Calculated properties

triclinic calcium pyrovanadate (P-1, no. 2), -1% isotropic strain within the (001) plane by HSEsol => calculated smallest direct gap 4.602 eV; vs experiment: unstrained Ca2V2O7 (P-1): band gap = 2.67 eV (powder, UV-visible absorption edge)
tetragonal GaAuS2 (P42/m, no. 84), lattice fixed to that of AuAlS2 by PBEsol => calculated smallest direct gap 2.899 eV
orthorhombic ordered InP0.75Sb0.25 (Amm2, no. 38), -0.75% isotropic strain within the (100) plane by SOGGA => energy relative to the unstrained cell 1.119 meV/atom, mean in-plane stress, positive in tension -0.867 GPa
tetragonal Bi4Sn2CdBe (I-4, no. 82) by PET-OMAD-S (machine-learned potential) (remark: without LO-TO splitting) => highest zone-center phonon 422 cm⁻¹
tetragonal CuAuZn4 (P4/mmm, no. 123) by PBEsol => volume 13.8 Å³ per atom
cubic Pd7Co (Fm-3m, no. 225) by PET-OMat-S (machine-learned potential) => volume 14.9 Å³ per atom
rhombohedral Al2In3P2As3 (R3m, no. 160) by r2SCAN => hole mass (harmonic mean over directions) 0.192 m_e
Co3GeAl2 (P4/mmm) by r2SCAN-L => density of states within about 0.2 eV of the Fermi level 0.390 states/eV per atom, spin polarisation near the Fermi level 55.88 %, largest spin moment on one atom 0.634 μB
orthorhombic Ca2SiGeO6 (Pmc21, no. 26) by LDA => calculated band gap 3.85 eV
orthorhombic PtPdW (Cmcm, no. 63), +3.6% biaxial strain in (100), no Poisson relaxation by LDA => density of states within about 0.2 eV of the Fermi level 0.688 states/eV per atom
orthorhombic NiSr2Si3 (Pmm2, no. 25) by r2SCAN => lattice constant a 3.947 Å, lattice constant b 4.717 Å, lattice constant c 7.143 Å, density 3.973 g/cm³, mean distance to the nearest neighbour 2.623 Å
rhombohedral RhNaF6 (R-3, no. 148) by HSE06 => calculated band gap 1.88 eV
Zr2Ti2GeSi (P4mm) by PBEsol => lowest optical phonon at the zone centre (negative if imaginary) 131.3 cm⁻¹
monoclinic VMgBr4 (P2/m, no. 10) by r2SCAN+D3(BJ)-ATM => largest spin moment on one atom 2.700 μB
tetragonal Cu2NiNb (P4mm, no. 99) by LDA => formation energy -0.03 eV per atom
orthorhombic Pb3SnCaS5 (Imm2, no. 44) by r2SCAN+rVV10 => formation energy -1.03 eV per atom
TaV2MoP4 (Pmm2) by PBEsol (remark: without LO-TO splitting) => highest zone-center phonon 423 cm⁻¹
trigonal Sn2La (P-3m1, no. 164) by LDA (VWN) => density of states within about 0.2 eV of the Fermi level 0.706 states/eV per atom, mean Fermi velocity 5.203 10⁵ m/s
monoclinic Be2RbF5 (C2, no. 5) by r2SCAN+D4 => formation energy -3.45 eV per atom
Ca4SSe3 (Cmmm) by DD-RSH-CAM => calculated smallest direct gap 3.674 eV
hexagonal FeGe (P6/mmm), -3.6% uniaxial strain along [1-100], other dimensions held by PBEsol+SOC => magnetic moment 0.68 μB per atom; vs experiment: unstrained FeGe (B20, P213): saturation moment per atom = 0.5 μB (bulk, field-saturated helimagnet)
monoclinic Mg4Sr4SiGe3 (Pm, no. 6) by PBEsol => bulk modulus 45 GPa
tetragonal CuPO2 (I-42d, no. 122) by MACE-MPA-0 (machine-learned potential) (remark: without LO-TO splitting) => highest zone-center phonon 385 cm⁻¹
Ga2AlAsSb2 (I-4m2) by r2SCAN => formation energy 0.07 eV per atom
hexagonal MgTi3N2 (P63/mmc, no. 194) by PBEsol => lowest optical phonon at the zone centre (negative if imaginary) 52.20 cm⁻¹, resistivity from phonons at 300 K (in the basal plane) 39.90 μΩ cm, resistivity from phonons at 300 K (along c) 34.71 μΩ cm, electron-phonon coupling constant λ 0.174, electrons' mean free path at 300 K 8.246 nm
W3Mo (R-3m) by vdW-DF => density of states within about 0.4 eV of the Fermi level 0.535 states/eV per atom
monoclinic W2MoNb2Al (C2/m, no. 12) by SG4 => calculated band gap 0.00 eV
trigonal NaCsAsH (P3m1, no. 156) by DSH => calculated smallest direct gap 2.344 eV
tetragonal W2NbZrGe2 (P4mm, no. 99) by HSE06 => lowest optical phonon at the zone centre (negative if imaginary) 104.6 cm⁻¹
MnPd2In (Fm-3m), -1.5% biaxial strain in the (001) plane by HSE06 (remark: without LO-TO splitting) => highest zone-center phonon 185 cm⁻¹
monoclinic MoBa3Se6 (C2/m, no. 12) by PBEsol => density of states within about 0.2 eV of the Fermi level 0.394 states/eV per atom
tetragonal NiPd4 (I4/mmm, no. 139), +1% [110] uniaxial strain by r2SCAN-L => density of states within about 0.2 eV of the Fermi level 1.267 states/eV per atom, spin polarisation near the Fermi level -45.61 %, largest spin moment on one atom 0.952 μB